With HSE06, we obtain for the point defect Te_Se^{×} in PbK2SeTe (#11) (40-atom host supercell) a theoretical largest energy gap near the Fermi level of 1.627 eV and a theoretical energy gap between occupied and unoccupied states of 1.627 eV.
Experiment gives AlMnGe (P4/nmm) a volume of 15.15 Å³/atom (diffraction). With SevenNet-0 (machine-learned potential), we obtain for AlMnGe (#107) an atomic volume of 13.4 Å³ per atom.
Calculations on CdMgTeSe (#9) with HSE06 yield an effective mass of electrons of 0.16 m0.
Calculations on Co3Al4 (R3m) with WC yield a near-Fermi-level density of states (DOS, window half-width ≈ 0.2 eV) of 0.776 states/eV per atom, a spin polarization near E_F of -33.41 % and a highest spin magnetic moment among all atomic sites of 1.319 Bohr magnetons.